First-principles data

1. tetragonal Pb2 Sn1 Sr1 Te4 [P4/mmm, No. 123]: PBEsol elastic constant C13 6.44 GPa, elastic constant C33 107.8 GPa, elastic constant C44 11.84 GPa, Poisson's ratio (Hill average) 0.261, longitudinal speed of sound in a polycrystal 3.261 km/s, transverse speed of sound in a polycrystal 1.854 km/s
2. zircon-type bismuth vanadium tetraoxide, +2.25% biaxial strain in the (001) plane: HSE06 computed band gap 4.10 eV
3. Cd4S2SeTe [R3m]: Stillinger-Weber (force field) volume 27.6 Å³/atom
4. monoclinic Cu2 Sn2 Sr1 [C2/m, No. 12], -1% uniaxial strain along [001]: PBEsol lowest optical phonon at the zone centre (negative if imaginary) 92.14 cm⁻¹
5. tetragonal ordered Mg₀.₅Zn₀.₅O [P-4m2, No. 115]: r2SCAN volume 11.8 Å³/atom
6. orthorhombic Cd1 Mg2 Se4 Zn1 [Pmm2, No. 25]: PBEsol+U (remark: doubtful) hole mass (harmonic mean over directions) 0.399 m_e
7. trigonal Hg4 Pb2 S1 Te5 [P3m1, No. 156]: PET-OMAD-S (machine-learned potential) volume 36.0 Å³/atom
8. half-Heusler lithium zinc arsenide, +2% uniaxial strain along [110]: PBEsol on HSE06 bands + SOC electron mobility at 300 K (mean over directions) 1350 cm²/(V s), electron mobility at 300 K (along the stress) 1379 cm²/(V s), electron mobility at 300 K (across the stress, on average) 1335 cm²/(V s), hole mobility at 300 K (mean over directions) 216.0 cm²/(V s), hole mobility at 300 K (along the stress) 140.7 cm²/(V s), hole mobility at 300 K (across the stress, on average) 253.7 cm²/(V s); vs experiment: LiZnAs (F-43m): hole mobility 30 cm²/(V s) (1e+17 carriers per cm³, 295 K, Hall mobility, Hall effect); unstrained LiZnAs (F-43m): electron mobility 4.8 cm²/(V s)